DFT results

Calculations on As<sub>2</sub>GaIn<sub>2</sub>Sb (space group P3m1, trigonal) (uniaxial strain ∥ [0001]: -0.8%) with PBEsol yield a volume of 28.4 A^3/atom.

Calculations on Co<sub>7</sub>W (space group Pmm2, orthorhombic) (under biaxial strain of +0.5% in the (100) plane) with PBE yield a volume of 11.5 A^3/atom.

With AM05, we obtain for Ta4Co7Cu (space group C2/m) (+1% biaxial strain in the (100) plane) a volume of 12.4 A^3/atom.

With PET-MAD-S 1.6 (machine-learned potential), we obtain for Al<sub>2</sub>Ir (space group P4/mmm, tetragonal) a volume of 16.8 A^3/atom.

Calculations on CoRuSi<sub>4</sub> (space group R-3m, rhombohedral) (P = 8 GPa) with PBE yield a volume of 13.4 A^3/atom.

With PBEsol, we obtain for N<sub>2</sub>O<sub>6</sub>Zn (space group Pa-3, cubic) a volume of 11.6 A^3/atom.

Calculations on HfMo<sub>4</sub>N<sub>6</sub>Zr (space group R3, rhombohedral) (under biaxial strain of -1.6% in the (0001) plane) with PET-OMat-S (machine-learned potential) yield a volume of 10.5 A^3/atom.

With r2SCAN, we obtain for Al4N3F3 (space group C2) a volume of 9.6 A^3/atom.

With r2SCAN, we obtain for Mo<sub>2</sub>Nb<sub>3</sub>W<sub>2</sub> (space group Fmm2, orthorhombic) (under biaxial strain of +1.5% in the (001) plane) a volume of 16.9 A^3/atom.

Calculations on anatase hafnium(IV) oxide with PBEsol yield a volume of 14.0 A^3/atom. Experiment gives HfO2 (P21/c) a volume of 11.53 Å³/atom (diffraction).

Calculations on EuPbTe2 (space group R-3m) (+1.6% uniaxial strain along [0001]) with PET-OMat-S (machine-learned potential) yield a volume of 36.0 A^3/atom.

Calculations on pyrochlore La2Ti2O7 (space group Fd-3m) (+2% biaxial strain in the (001) plane) with PBE yield a volume of 13.4 A^3/atom. Measurements on unstrained La2Ti2O7 (P21) find a volume of 12.65 Å³/atom (diffraction).

With PET-OMat-S (machine-learned potential), we obtain for ordered In<sub>0.5</sub>Ga<sub>0.5</sub>N (space group P3m1, trigonal) (P3m1 chemical order, 25% hetero-pairs) a volume of 13.9 A^3/atom.

With PBE, we obtain for Ge<sub>2</sub>O<sub>6</sub>ScTa (space group Fm-3m, cubic) (P = 12 GPa) a volume of 12.2 A^3/atom.

With MEAM (force field), we obtain for Fe3CoNi8 (space group Pmmm) (-3.6% biaxial strain in the (001) plane) a volume of 10.8 A^3/atom.

Calculations on ordered Sn<sub>0.5</sub>Si<sub>0.5</sub>O<sub>2</sub> (space group P2, monoclinic) with r2SCAN yield a volume of 13.9 A^3/atom.